Simulation summary

Task: estimate the DFT (r2SCAN) result for cubic Mn₃Fe₄Co₈Ge [No. 221].
Answer: average volume per atom 12 Å3/atom

Q: What does r2SCAN+rVV10 give for orthorhombic Mg₂BeTeSe₂ [No. 44]?
A: The computed direct gap Eg^dir is 3.14 eV.

Task: estimate the r2SCAN+rVV10 result for orpiment (As2S3) [P21/c].
Answer: total magnetic moment per atom 0.0 μ_B/atom

Task: estimate the DFT (r2SCAN) result for trigonal Sc₃Ni₂AuSnSb₂ [No. 156].
Answer: total magnetic moment per atom 0.0 μ_B/atom

Task: estimate the DFT-PBEsol result for tetragonal Nb₄MoBe₂Si [No. 140].
Answer: electron-phonon resistivity at room temperature along the direction of highest conductivity 57.45 micro-ohm cm, maximum-to-minimum directional resistivity ratio 1.01, Ziman resistivity ρe-ph at T = 77 K 7.31 micro-ohm cm, phonon-limited (1/ρ)(dρ/dT) at room temperature 0.385 % per K, Drude scattering time τ at room temperature 10.5 fs and ħω_p (PBEsol) 2.85 eV

Q: What does an independent-particle absorption spectrum (r2SCAN, shifted to HSE06's gap) give for 3C-SiC (gap: HSE06, wavelength: 589, thickness: 500)?
A: The computed absorption onset offset E_onset − Eg is 3.50 eV, the index of refraction at 589 nm is 2.53 and the birefringence at 589 nm is 0.000.
Experiment gives SiC (F-43m) a refractive index of 2.65 (cubic, at 589 nm). Experiment gives SiC (hexagonal (synthetic moissanite), P63mc) a size of the birefringence of 0.043 (single crystal, at 589 nm).

Task: estimate the DFT (r2SCAN) result for cubic Fe₃Ir [No. 225].
Answer: calculated density 11.76 g/cc, energy above the convex hull of competing phases 7 meV atom⁻¹, E_coh per atom 5.43 eV atom⁻¹ and density of states at the Fermi energy 0.28 per eV per atom

Task: estimate the DFT (r2SCAN) result for Cu2SeS [P4/nmm].
Answer: enthalpy of formation -0.1 eV atom⁻¹

Q: What does DFT (r2SCAN) give for A15 Nb₃Os?
A: The average volume per atom is 17 Å3/atom.
In experiments on it, the volume is 16.79 Å³/atom (diffraction).

Q: What does DFT-PBEsol give for hexagonal Hf₅Si₃B [No. 193]?
A: The enthalpy of formation is -0.8 eV atom⁻¹.

Task: estimate the DFT-PBEsol result for hexagonal ScMoC₂ [No. 194].
Answer: enthalpy of formation -0.5 eV atom⁻¹

Task: estimate the r2SCANh result for tetragonal LiReO₄ [No. 88].
Answer: average volume per atom 13 Å3/atom
Experimentally, LiReO4 (P-1) has a volume of 14.47 Å³/atom (diffraction).

Task: estimate the DFT (r2SCAN) result for tetragonal Sr₃TiGeO₇ [No. 107] (remark: without LO-TO splitting).
Answer: highest-frequency Γ mode without LO–TO splitting 698 cm^-1

Task: estimate the strained cells' stresses (r2SCAN) result for Rb4ZnGa12Sb4P6 [I-43m] (temperature: 600, bands: hse06, carriers: electrons, doping: 19).
Answer: P-wave modulus (AMSET input) 109 GPa

Q: What does DFT (r2SCAN) give for the (0001) surface of rocksaline MgMoN₂?
A: The γ_surf is 2.7 J/m^2.

Q: What does Eliashberg theory (on r2SCAN's linear response, with PBEsol's spin-orbit correction) give for tetragonal Au₄Al₃ [No. 139]?
A: The γ (r2SCAN, with SOC correction if any) is 3.01 mJ/(mol K²), the anisotropic Eliashberg Tc with the r2SCAN functional (incl. SOC correction, if any) is 0.0 K, the electron-phonon coupling strength is 0.36, the superconducting transition temperature from isotropic Eliashberg theory is 0.0 K, the r2SCAN λ⟨ω²⟩ with spin-orbit correction where applied is 68 meV² and the ω_log (r2SCAN, with any SOC correction) is 6.9 meV.

Task: estimate the r2SCAN, from the optical spectrum result for monoclinic Li₂Cu₅S₅ [No. 5].
Answer: free-carrier plasma frequency ωp 3.67 eV

Task: estimate the DFT (r2SCAN) result for hexagonal NaNbO₂ [No. 187].
Answer: calculated density 5.61 g/cc, energy above the convex hull of competing phases 14 meV atom⁻¹ and E_coh per atom 5.75 eV atom⁻¹

Task: estimate the r2SCAN with independent particles and HSE06's gap, at long wavelengths result for monoclinic LaNbO₄.
Answer: long-wavelength birefringence in the independent-particle approximation 0.081 and zero-frequency IPA refractive index n(0) 2.08
As measured, it has a refractive index of 2.187 (fergusonite, single crystal, greatest principal value).

Q: What does perturbation theory (r2SCAN) give for InGa12AlN14 [P3]?
A: The ε∞ used in AMSET is 5.5.

Q: What does DFT (r2SCAN) give for tetragonal ZnBeTe₂ [No. 115]?
A: The calculated density is 5.36 g/cc, the energy above the convex hull of competing phases is 19 meV atom⁻¹ and the E_coh per atom is 2.95 eV atom⁻¹.

Q: What does DFT (r2SCAN) give for rhombohedral Fe₃Co₂Ir₃ [No. 166]?
A: The total magnetic moment per atom is 2.1 μ_B/atom.

Task: estimate the DFT (r2SCAN) result for tetragonal Bi₅Ga₂O₅F₆ [No. 123] (wavelength: 555, thickness: 200).
Answer: CIE a* 8, b* color value (+ yellow, − blue) -8, C* 11, fraction of incident solar radiation absorbed by a flat surface 70 %, daylight transmittance at a film thickness of 200 nm 3 % and width of the photon-energy range with indefinite permittivity 0.63 eV

Q: What does DFT (r2SCAN) give for trigonal Si₃N₄ [No. 143] (temperature: 300)?
A: The c-axis phonon thermal conductivity κph at room temperature (Boltzmann transport equation, r²SCAN meta-GGA) is 134.30 W m-1 K-1.
In experiments on Si3N4 (P63/m), the thermal conductivity is 180 W/(m K) (along c, 300 K).